Calculated properties

FeNi3Pd4 in C2/m, monoclinic was studied in r²SCAN, where its cell volume per atom equals 13 Å³/atom.

Fr2KPuBr6 in Fm-3m was studied in r2SCAN+U, where its cell volume per atom equals 43 Å³/atom.

Within r2SCAN+rVV10, USe2Cl2 in C2/m, monoclinic is found to have a cell volume per atom of 28 Å³/atom.

FeBe12 in I4/mmm, tetragonal was studied in r²SCAN, where its cell volume per atom equals 8 Å³/atom.

Within r2SCAN+U, AcCrRuO6 in C2 is found to have a cell volume per atom of 14 Å³/atom.

Within r²SCAN, Zr4Ti3 in P63/m is found to have a cell volume per atom of 21 Å³/atom.

Within r²SCAN, Sr4MgSb3O12 in Im-3m is found to have a cell volume per atom of 13 Å³/atom.

Y2CoIrGa4 in Amm2 was studied in r²SCAN, where its cell volume per atom equals 18 Å³/atom.

Within r²SCAN, EuFeOSe in Cmc21, orthorhombic is found to have a cell volume per atom of 20 Å³/atom.

Within r2SCAN+rVV10, ordered Rb0.5K0.5Br in P4/mmm, tetragonal is found to have a cell volume per atom of 38 Å³/atom.

Sc2Pt2Al3Si in Cm, monoclinic was studied in r²SCAN, where its cell volume per atom equals 17 Å³/atom.

Within r²SCAN, Ta2NbIr in Fm-3m, cubic is found to have a cell volume per atom of 17 Å³/atom.

Within r²SCAN, Ba2Ta2O7 in C2/m, monoclinic is found to have a cell volume per atom of 20 Å³/atom.

Within r2SCAN+rVV10, TaTe2 (tantalum ditelluride) in P-6m2, hexagonal is found to have a cell volume per atom of 28 Å³/atom. Experiment gives TaTe2 (C2/m) a volume of 26.32 Å³/atom (diffraction).

Within r²SCAN, Ca2Rh2Zn15 in R-3m is found to have a cell volume per atom of 16 Å³/atom.

Within r²SCAN, NiInNbS3 in Cmcm, orthorhombic is found to have a cell volume per atom of 19 Å³/atom.